Calculated properties

We ran rev-vdW-DF2 on MgGeO2 (P4mm) (at 1.5 GPa) and found that its me* is 0.75 m0.
We ran PBE+rVV10L on RuNi2Si (Fm-3m, No. 225) and found that its mean density of states in a window of roughly ±0.2 eV centred on EF is 1.185 states/eV per atom and its average vF is 1.720 10⁵ m/s.
We ran PBE+D3(BJ) on MgO (magnesium monoxide) (Pm-3n, No. 223) and found that its volume per atom is 15.1 Å^3/atom. As measured, MgO (Fm-3m) has a volume of 9.35 Å³/atom (300 K, diffraction).
When Fe6PtNi (P4/mmm, No. 123) (under biaxial strain of +2% in the (001) plane, other dimensions fixed) is calculated with PET-OMat-S (machine-learned potential) (remark: doubtful: it relaxed to a cell whose proportions differ from the given one's by over 8%), the E(ε) − E(0) is 8.568 meV per atom and the average in-plane stress (tensile positive) is 5.527 GPa.